First-principles data

At the MS-PBEl level, Mg4ZnCd3In4 [P-43m] shows an atomic volume of 24.3 A^3/atom.
At the DFT (LDA) level, ClLi₂RbSe [I4mm, #107] shows an atomic volume of 22.0 A^3/atom.
According to HISS, As₂BaTi [P6₃/mmc, #194] ((0001) in-plane biaxial strain of +3.6%) has an atomic volume of 25.5 A^3/atom.
At the DFT (LDA) level, BrCl₅Cs₂Po [I4mm, #107] ((100) in-plane biaxial strain of +3%) shows an atomic volume of 31.5 A^3/atom.
At the PBEsol+D3 level, AsAu₂BiCa₂ [P3m1, #156] shows an atomic volume of 22.6 A^3/atom.
At the DFT-PBEsol level, Al₃Ni₂V [P4/mmm, #123] shows an atomic volume of 12.5 A^3/atom.
At the DFT-r2SCAN level, AgInSeTe [P1, #1] shows an atomic volume of 25.0 A^3/atom.
At the DFT-r2SCAN level, La2In2TeSe3 [Pm] shows an atomic volume of 27.9 A^3/atom.
According to DFT (LDA), MoN₂ [P6₃/mmc, #194] has an atomic volume of 9.2 A^3/atom.
According to OFR2, LiNi₂Sb [Fm-3m, #225] has an atomic volume of 12.9 A^3/atom.
At the PET-OMat-S (machine-learned potential) level, Al₄FeTi₃ [P4/mmm, #123] shows an atomic volume of 15.1 A^3/atom.
According to DFT-PBEsol, Ca₂Se₃Sn [P-3m1, #164] has an atomic volume of 26.0 A^3/atom.
At the PET-OMat-S (machine-learned potential) level, Si₇Sn [Cm, #8] ((001) in-plane biaxial strain of -0.8%) shows an atomic volume of 21.8 A^3/atom.
At the HSE06+D3(BJ) level, Nb₃S₈Sn [P-3m1, #164] shows an atomic volume of 19.4 A^3/atom.
According to DFT (LDA), B₂Ba₂CdO₆ [C2/m, #12] (+3% [010] uniaxial strain) has an atomic volume of 13.0 A^3/atom.
In experiments on SrY2O4 (Pnma), the volume is 14.58 Å³/atom (diffraction). At the DFT-r2SCAN level, SrY2O4 [Cmcm] shows an atomic volume of 14.9 A^3/atom.